Simulation summary

DFT-HSE06 gives cubic GaMn₄Nb₄Ni₄Zn₃ (P4̄3m) a volume of 13.1 Å³/atom. DFT-r2SCAN predicts that tetragonal H₅InRb₂ (P4/mmm) has a volume of 19.5 Å³/atom. PET-OMat-S (machine-learned potential) predicts that tetragonal Ir₂NpSi₂ (P4/nmm) (remark: not the ground state) has a volume of 16.8 Å³/atom. SevenNet-l3i5 (machine-learned potential) predicts that orthorhombic AsGa₄NP₂ (Pmm2) has a volume of 18.7 Å³/atom. MACE-MPA-0 (machine-learned potential) gives CoAl6Ge2 (P-6) a volume of 16.5 Å³/atom. DFT-r2SCAN gives rhombohedral CdInSb (R3m) a volume of 28.3 Å³/atom. Experiment gives C4F12O5Sb2 (C2/c) a volume of 14.76 Å³/atom (diffraction). rVV10 gives monoclinic C₄F₁₂O₅Sb₂ (C2/c) a volume of 14.1 Å³/atom. In experiments on Sn (I41/amd), the volume is 27.05 Å³/atom (diffraction). DFT-r2SCAN gives Sn (Cmcm) (remark: doubtful: it relaxed to a cell whose proportions differ from the given one's by over 8%) a volume of 28.4 Å³/atom. PET-OMat-S (machine-learned potential) predicts that AlBN2 (P3m1) has a volume of 8.4 Å³/atom. HSE12 predicts that TiAu4 (I4/m) (-1.5% uniaxial strain along [110]) has a volume of 16.8 Å³/atom. SOGGA gives orthorhombic AsGaIn₄Sb₄ (Imm2) (+1.6% biaxial strain in the (001) plane) a volume of 32.1 Å³/atom. DFT-r2SCAN predicts that YScN2 (R-3m) has a volume of 13.1 Å³/atom.